First-principles data

Ge₅Sn (space group I-4m2) by MACE-MPA-0 (machine-learned potential) -> average volume per atom 25.2 Å³ per atom
ordered CuIn₀.₅Ga₀.₅O₂ (space group Pnnm), (100) plane strained biaxially by +2% by DFT (PBE) (remark: doubtful: the gap is so narrow that the bands may be inverted) -> direction-averaged hole mass m_h (harmonic mean) 2.502 m_e
NbRu₂Al (space group P4/mmm) by DFT (LDA) -> average volume per atom 14.1 Å³ per atom; vs measured: NbRu2Al (Fm-3m): volume 14.43 Å³/atom (diffraction)
pyrochlore Cd₂Os₂O₇ by DFT (r2SCAN) -> density of states within about 0.4 eV of the Fermi energy 0.524 states/eV per atom
La2ScIn9 (space group P-3m1) by SevenNet-l3i5 (machine-learned potential) -> bulk modulus B 48 GPa
Ag₃Ni₃In₂Sb₂ (space group Pmm2) by LAK (remark: doubtful: it includes the strain energy of another functional's geometry) -> heat of formation 0.17 eV per atom
TiSnS₄, sheet by DFT (r2SCAN) -> ionization potential (IP) 6.74 eV
ZrSn₃S₈ (space group R-3m), +0.8% uniaxial deformation along [0001] by DFT (PBE) -> conduction-band effective mass 0.48 m_e
MnFeNi₂ (space group Pmmm) by DFT (PBEsol) -> magnetic moment 0.00 Bohr magnetons per atom
AgCuIn₄ (space group I422), +1% uniaxial deformation along [001] by DFT (r2SCAN) -> density of states within about 0.2 eV of the Fermi energy 0.377 states/eV per atom, E(ε) − E(0) 0.299 meV per atom, uniaxial stress (tension positive) 0.386 GPa
ordered Cd₀.₅Zn₀.₅O (space group P-4m2), -1.5% uniaxial deformation along [100] by DFT (PBEsol) -> minimum optical phonon frequency ω_min at the Γ point (imaginary modes negative) 90.58 cm^-1
Cu₂NiPb (space group Fm-3m) by optB88-vdW -> density of states within about 0.2 eV of the Fermi energy 0.471 states/eV per atom, ⟨v_F⟩ 6.354 10⁵ m/s
TiHfCN (space group P4/mmm), -1% biaxial strain in the (001) plane by DFT (PBE) -> density of states within about 0.2 eV of the Fermi energy 0.310 states/eV per atom, ⟨v_F⟩ 6.432 10⁵ m/s, E(ε) − E(0) 4.158 meV per atom, direction-averaged in-plane stress σ_ip (positive for tension) -6.102 GPa
3C-SiC (space group F-43m) by MS2 -> calculated E_gap 1.68 eV; vs measured: band gap 2.2 eV (3C, 298 K)
zinc-blende InAs by DFT (PBEsol) -> average volume per atom 28.2 Å³ per atom; vs measured: volume 27.79 Å³/atom (diffraction)
PbSi4C3Ge2 (space group R3m) by DFT (r2SCAN) (remark: doubtful: it includes the strain energy of another functional's geometry) -> heat of formation 0.14 eV per atom
MnCoC₂O₆ (space group R-3) by DFT (LDA) (remark: not the ground state) -> average volume per atom 9.0 Å³ per atom
Ti4CN3 (space group Cmmm), +2.4% uniaxial strain along [001] by DFT (PBE) -> longest N–neighbour distance in the first coordination sphere 2.164 Å, average transverse strain -0.508 %
BSc2N3 (space group P3m1) by MACE-MPA-0 (machine-learned potential) -> average volume per atom 11.7 Å³ per atom
Pt₂IrNiSi₄ (space group Pm), +3% uniaxial deformation along [001] by DFT (PBE) -> density of states within about 0.2 eV of the Fermi energy 0.267 states/eV per atom, E(ε) − E(0) 7.926 meV per atom, uniaxial stress (tension positive) 5.815 GPa
theta-Al₂Cu (space group I4/mcm) by DFT (PBEsol) -> average volume per atom 14.5 Å³ per atom; vs measured: volume 14.96 Å³/atom (diffraction)
Zn₂PBr (space group P-6m2) by DFT (LDA) -> heat of formation -0.17 eV per atom
Ta2WCN2 (space group Pm), -2.4% biaxial strain in the (010) plane by DFT (PBE) -> longest N–neighbour distance in the first coordination sphere 2.160 Å, relative change in the (010) interplanar spacing 1.205 %
YSc₂N₃ (space group Immm), +1% uniaxial deformation along [100] by DFT (r2SCAN) -> calculated direct band gap 0.949 eV